Calculated properties

Formula & Symmetry & System & Functional & Calculated band gap [eV] & measured \\
\hline
Zn$_{6}$HfSc$_{5}$ & Cmmm, no. 65 & (010) slab, thickness t = 14.0 Å & mBEEF & 0.00 & - \\
SnNi$_{2}$Nb & Fm-3m, no. 225 & (110) slab, thickness t = 6.5 Å & GGA-PBEsol & 0.00 & bulk SnNi2Nb (Heusler, Fm-3m): band gap = 0 eV (a metal, no gap) \\
tellurium & Pm-3m, no. 221 & (001) slab, thickness t = 16.2 Å & r2SCAN+SOC & 0.00 & bulk Te (helical chains): band gap = 0.33 eV \\
Au$_{4}$ZrSc$_{5}$ & P4/mmm, no. 123 & - & HISS & 0.00 & - \\
CaMgMo2O8 & P2 & - & MS2 & 2.94 & - \\
LiTlZnSe2 & C2/m & (010) surface, 4.1 Å film & HSE12+SOC & 3.14 & - \\
titanium(II) selenide & P-6m2, no. 187 & (11-20) slab, thickness t = 10.1 Å & r2SCAN+SOC & 0.00 & - \\
Ni$_{5}$PdFe$_{4}$ & Pmmm, no. 47 & (110) slab, thickness t = 8.2 Å & r²SCAN & 0.00 & - \\
Mn4Co3Ni & I4/mmm & (100) surface, 10.0 Å film & HSE & 0.00 & - \\
Pd$_{8}$Rh & I4/mmm, no. 139 & (110) slab, thickness t = 11.6 Å & r²SCAN & 0.00 & - \\
ReMoS$_{3}$Se & P2/m, no. 10 & two-dimensional crystal, 4 layers thick & HSE06+D3(BJ) & 0.00 & - \\
RuUB$_{4}$ & Cmmm, no. 65 & - & r2SCAN+rVV10 & 0.00 & - \\
WMo3P6SbAs & Cm & - & PBEsol+DMFT & 0.00 & - \\
Sn$_{4}$Pt$_{2}$Rh & R-3m, no. 166 & (10-11) slab, thickness t = 3.6 Å & r²SCAN & 0.00 & - \\
Sc6As2PSb2Bi & C2/m & - & rMS-RPBEl & 0.00 & - \\
In$_{2}$Rh$_{4}$LaCa & P-6m2, no. 187 & (11-20) slab, thickness t = 6.8 Å & r²SCAN & 0.00 & - \\
ScCa$_{2}$O$_{3}$ & - & film with its surfaces parallel to the (001) planes, parent-cubic {110} orientation, thickness of about 10 Å, with replacement of the outermost calcium by magnesium & HSE & 0.00 & - \\
Zn$_{2}$Mg$_{2}$Ca$_{3}$ & - & film with its surfaces parallel to the (100) planes, approximately 11 Å thick, indexed in the ordered unit cell, with In on the outermost Mg sites & HISS & 0.00 & - \\
WMoS4 & Cm & sheet, 1 layer & HSE12s & 2.09 & WMoS4 (alloy, P63/mmc): band gap = 2.2 eV (1 layer, 300 K, scanning tunnelling spectroscopy) \\
AgPd$_{2}$Hf & P4/mmm, no. 123 & (110) slab, thickness t = 12.0 Å & HSE & 0.00 & - \\
TaZr$_{3}$Te$_{8}$ & R-3m, no. 166 & two-dimensional crystal, 2 layers thick & HSE06+D3(BJ) & 0.00 & - \\
Ag$_{3}$Au$_{8}$ & C2/m, no. 12 & (100) slab, thickness t = 13.2 Å & HISS & 0.00 & - \\
MnCrV$_{2}$ & Fm-3m, no. 225 & (110) slab, thickness t = 6.1 Å & HSE & 0.00 & - \\
Mn$_{4}$W$_{2}$GeSi & P4/mmm, no. 123 & - & HSEsol & 0.00 & - \\